crystal; space group; case; theory; remark; result; lab value
Cu3VZr2; P4/mmm, #123; -; r²SCAN; doubtful: the cells may be in different spin or electronic states, so their differences needn't come from the stated change; "lattice constant a 3.055 Å; c 10.02 Å; avg. NN distance at the V site (8 neighbors) 2.527 Å"; -
Hg3Se2Sn3Te4; Cm, #8; -; r²SCAN; -; "lattice constant a 22.63 Å; b 4.348 Å; c 7.429 Å; ρ 7.818 g cm⁻³; average nearest-neighbor distance 2.916 Å; conventional unit cell angle β 109.1 degrees"; -
cotunnite (Cl2Pb); -; -; GGA-PBEsol; -; "lattice constant a 7.546 Å; b 4.486 Å; c 9.075 Å; ρ 6.013 g cm⁻³; average nearest-neighbor distance 2.848 Å"; a = 7.608, b = 4.525, c = 9.03 Å (on the paper's own axes), density = 5.85 g/cm³ (specific gravity)
In4AlPSb4; R3m; -; r²SCAN; -; "lattice constant a 4.485 Å; c 55.25 Å; ρ 5.197 g cm⁻³; average nearest-neighbor distance 2.720 Å"; -
GeSe3Ti; R-3, #148; at p = 3 GPa; r²SCAN+D3(BJ); -; "lattice constant a 6.283 Å; c 18.57 Å; ρ 5.609 g cm⁻³; average nearest-neighbor distance 2.406 Å; shortest Ti–neighbor distance in the first coordination shell 2.593 Å; longest Ti–X distance (X = first-shell neighbor) 2.598 Å"; -
Ge9Sn; I-4; -; r²SCAN; -; "lattice constant a 9.111 Å; c 5.767 Å; ρ 5.358 g cm⁻³; average nearest-neighbor distance 2.477 Å; shortest Ge–neighbor distance in the first coordination shell 2.459 Å; longest Ge–X distance (X = first-shell neighbor) 2.625 Å"; -
Pb2SSn2Te3; Pmmm, #47; -; r²SCAN; -; "lattice constant a 4.475 Å; b 6.343 Å; c 8.960 Å; ρ 6.965 g cm⁻³; average nearest-neighbor distance 3.116 Å"; -
GeSb2Sc2SnTe8; Pm, #6; -; r²SCAN+rVV10; -; "lattice constant a 7.360 Å; b 4.243 Å; c 13.98 Å; ρ 5.969 g cm⁻³; average nearest-neighbor distance 2.933 Å; conventional unit cell angle β 100.1 degrees"; -
NpPt; Cmcm, #63; +2% (001) biaxial strain; GGA-PBEsol; -; "lattice constant a 3.989 Å; b 10.50 Å; c 4.107 Å; ρ 16.69 g cm⁻³; average nearest-neighbor distance 2.826 Å; shortest Pt–neighbor distance in the first coordination shell 2.826 Å"; -
AgAuCu4; C2/m, #12; -1.5% [010] uniaxial strain; r²SCAN; -; "lattice constant a 11.58 Å; b 3.622 Å; c 7.729 Å; ρ 11.45 g cm⁻³; average nearest-neighbor distance 2.584 Å; shortest Cu–neighbor distance in the first coordination shell 2.556 Å"; -
O6Ta2V; P4_2/mnm, #136; -; r²SCAN; not the ground state; "lattice constant a 4.779 Å; c 9.125 Å; ρ 8.108 g cm⁻³; average nearest-neighbor distance 1.999 Å; shortest Ta–neighbor distance in the first coordination shell 1.980 Å; longest Ta–X distance (X = first-shell neighbor) 2.006 Å"; a = 4.758, c = 9.159 Å (trirutile)
La2NiZn3; Pmm2, #25; -; GGA-PBEsol; -; "lattice constant a 3.731 Å; b 4.421 Å; c 7.623 Å; ρ 7.035 g cm⁻³; average nearest-neighbor distance 2.698 Å"; -
fergusonite LuNbO4; -; +3% (001) biaxial strain; GGA-PBEsol; -; "lattice constant a 7.150 Å; b 11.10 Å; c 5.061 Å; ρ 7.675 g cm⁻³; average nearest-neighbor distance 1.931 Å; shortest Lu–neighbor distance in the first coordination shell 2.270 Å"; LuNbO4 (C2/c): a = 6.981, b = 10.827, c = 5.041 Å (single crystal, single-crystal X-ray diffraction, on the paper's own axes)
TaSeS; R3m; R3m order with 15% unlike pairs; r²SCAN+D3(BJ); -; "lattice constant a 3.384 Å; c 75.15 Å; ρ 7.808 g cm⁻³; average nearest-neighbor distance 2.530 Å"; -
BiEu2Sb2; Immm, #71; -1% [010] uniaxial strain; GGA-PBEsol; -; "lattice constant a 4.428 Å; b 7.603 Å; c 8.774 Å; ρ 8.506 g cm⁻³; average nearest-neighbor distance 3.172 Å; shortest Bi–neighbor distance in the first coordination shell 3.179 Å"; -
SbGaSe2Te; R3m; at 2 GPa; r²SCAN+D3(BJ); -; "lattice constant a 3.905 Å; c 56.01 Å; ρ 6.424 g cm⁻³; average nearest-neighbor distance 2.746 Å; shortest Te–neighbor distance in the first coordination shell 2.655 Å; longest Te–X distance (X = first-shell neighbor) 2.905 Å"; -